crystal  symmetry  case  method  remark  result  experiment
Co2ZnSn  Fm-3m, #225  +2.4% isotropic strain within the (110) plane  DFT (PBEsol)  -  frequency of the lowest Γ-point optical mode (negative values denote imaginary frequencies) 154.4 cm-1  -
Al5NAs4  Imm2, #44  -  DFT (PBEsol)  without LO-TO splitting  maximum zone-center phonon frequency (no LO-TO splitting) 645 cm-1  -
Mg2LaPt2  I4/mmm  -  PET-OMat-S (machine-learned potential)  without LO-TO splitting  maximum zone-center phonon frequency (no LO-TO splitting) 318 cm-1  -
indium vanadate-V  -  +0.75% isotropic strain within the (100) plane  PET-OMat-S (machine-learned potential)  -  volume per atom 11.6 Å^3/atom  unstrained InVO4 (Cmcm): volume 13.53 Å³/atom (diffraction)
AlB2As3  I-4m2, #119  at 10 GPa  DFT (PBEsol)  -  computed minimum direct band gap 0.440 eV  -
ScLa  P-3m1, #164  -  WC  -  near-Fermi-level density of states (DOS, window half-width ≈ 0.2 eV) 1.689 states/eV per atom; Fermi velocity averaged over the Fermi surface 1.921 10⁵ m/s  -
1T-TiTe2  P-3m1  -  HSE06+D3(BJ)  without LO-TO splitting  maximum zone-center phonon frequency (no LO-TO splitting) 310 cm-1  -
CdZnIn4O8  F-43m, #216  -  DFT (LDA)  -  electron effective mass 0.17 m₀  -
PdAuPtSn2  P3m1, #156  -  DFT (LDA)  -  volume per atom 19.0 Å^3/atom  -
AuVS2  R-3m, #166  -  PBEsol+DMFT  -  computed E_g 0.00 eV  -
Ga2AlP2As  I-4m2, #119  -2.25% isotropic strain within the (001) plane  PET-OMAD-S (machine-learned potential)  -  E_strain 7.883 meV/atom; mean biaxial stress (tension positive) -2.750 GPa  -
CsRbLi2Zn2S4  C2  -  DFT (PBEsol)  -  bulk elastic modulus 36 GPa  -